First-principles data

Si1 V5 (space group Cmmm) | PBEsol | calculated energy band gap 0.0 eV
Hg1 Mg3 S5 Zn1 (space group R3m), +1.5% biaxial strain in the (11-20) plane | r²SCAN | elastic strain energy 3.213 meV per atom | average in-plane stress (σ_xx + σ_yy)/2 (tensile > 0) 1.553 GPa
Si3 U1 (space group Pm-3m) | CHGNet 0.3.0 (machine-learned potential) | aggregate compressional wave velocity V_P 5.253 km/s | transverse sound velocity v_t of the polycrystalline aggregate 2.383 km/s | Debye temperature from elastic constants 315.4 K
Mo1 Se6 W2 (space group P-6m2), +1.5% biaxial strain in the (0001) plane, other dimensions held | evGW0@r²SCAN | calculated direct band gap 1.901 eV
CoC4N2H4Br2 (space group Cmmm) | r²SCAN | maximum spin magnetic moment on a single atom 2.553 μ_B
Ga1 Hf6 N1 Sc1 (space group P3m1) | WC (remark: doubtful: it includes the strain energy of another functional's geometry) | E_form -0.5 eV/atom
In5SbS4Te5 (space group P3m1) | HSE06+D3(BJ) | calculated energy band gap 0.0 eV
Hg1 Pb2 Se5 Zn2 (space group R3m) | HSE06 | calculated direct band gap 1.052 eV
H2 I1 K1 (space group P2_1/m) | rev-vdW-DF2 | crystallographic density D_x 2.276 g/cc | avg. NN distance r_NN 1.991 Å | length of lattice vector a 4.881 Å | b lattice parameter 4.911 Å
Co1 Mn1 Mo1 Ti1 (space group P4mm) | r²SCAN (remark: doubtful) | net spin moment 0.7 μB per atom
WIrNi2Ge2 (space group P4mm) | PET-OMat-S (machine-learned potential) | softest optical mode frequency at q = 0 (negative if unstable) 82.14 cm-1
Ni1 Si2 Ti2 (space group P4/mbm) | PBEsol | C33 251.6 GPa | C44 137.3 GPa | Poisson's ratio (Voigt–Reuss–Hill average) 0.238 | aggregate compressional wave velocity V_P 7.849 km/s | transverse sound velocity v_t of the polycrystalline aggregate 4.602 km/s | Debye temperature from elastic constants 637.0 K
Lu3 O1 (space group P6_322) | r²SCAN | softest optical mode frequency at q = 0 (negative if unstable) 78.74 cm-1
Fe2 In3 (space group P-3m1), +1% biaxial strain in the (0001) plane | HSE06 | calculated energy band gap 0.0 eV
LuNiO3 (space group Pnma) | r²SCAN | net spin moment 0.2 μB per atom
B1 Co1 (space group I4_1/amd) | HSE06 | V/N 8 Å³ per atom [experiment: B1 Co1 (Pnma): volume = 7.86 Å³/atom (diffraction)]
I1 In1 Se1 (space group P3m1), on the lattice of InSeBr | rev-vdW-DF2 | calculated direct band gap 1.368 eV
Al2 Au1 Co2 Fe1 Ti2 (space group P-4m2), -0.75% biaxial strain in the (001) plane | PBEsol | calculated energy band gap 0.0 eV
LiCdAlTe3 (space group Cm) | PBEsol | average distance from the Li site to its 4 nearest neighbors 2.710 Å
PdGa2F8 (space group C2/m), at 4 GPa | LDA | calculated direct band gap 0.339 eV
Au1 Sb2 (space group Fm-3m) | r²SCAN+D4 | DOS within ~0.2 eV of E_F 0.338 states/eV per atom | average band velocity magnitude at E_F 11.26 10⁵ m/s | C11 86.15 GPa | C12 80.30 GPa | C44 -14.40 GPa
Ca1 Se2 Y1 (space group P6_3/mmc) | AM05 | DOS within ~0.2 eV of E_F 0.373 states/eV per atom | total-energy difference E − E_R-3m 46.41 meV per atom
Ge4 N8 Si1 Sn1 (space group I-4) | RS-DDH | calculated energy band gap 3.3 eV
Ag5 Al4 (space group P6_3/mcm) | r²SCAN | V/N 17 Å³ per atom
Au4SnGeSb2 (space group Imma), Imma order with 62% unlike pairs | PET-MAD-S 1.6 (machine-learned potential) (remark: doubtful: it relaxed to a cell whose proportions differ from the given one's by over 8%) | E_form 0.1 eV/atom
Cr1 N4 Nb2 Ti1 (space group Imma) | SevenNet-l3i5 (machine-learned potential) | E_form -0.9 eV/atom
CO2-III (space group Cmce) | PET-MAD-S 1.6+D3(BJ) (machine-learned potential) | V/N 14 Å³ per atom [experiment: CO2 (Pa-3): volume = 14.82 Å³/atom (150 K, diffraction)]
Al1 Hf1 Ti3 Zr3 (space group P3m1) | PBEsol | V/N 19 Å³ per atom
Mg1 O4 Sn3 (space group I4mm), +3.6% shear strain between [110] and [001] | rev-vdW-DF2 | calculated energy band gap 1.1 eV
CuMnO2 (space group P-1), -2% uniaxial strain along [100] | PBEsol | direction-averaged hole mass m_h (harmonic mean) 1.539 m0 | maximum spin magnetic moment on a single atom 3.457 μ_B | elastic strain energy 2.806 meV per atom | tension-positive uniaxial stress -3.832 GPa [experiment: unstrained CuMnO2 (triclinic low-temperature crednerite (C-1 setting), P-1): ordered moment = 3.03 μB (for Mn, 4 K, neutron powder diffraction)]
alpha-Li3N, -1% biaxial strain in the (0001) plane | AM05 (remark: without LO-TO splitting) | top zone-centre optical mode 668 cm-1
Ir1 Mo1 Nb2 O8 (space group Imm2) | PBEsol | E_form -2.1 eV/atom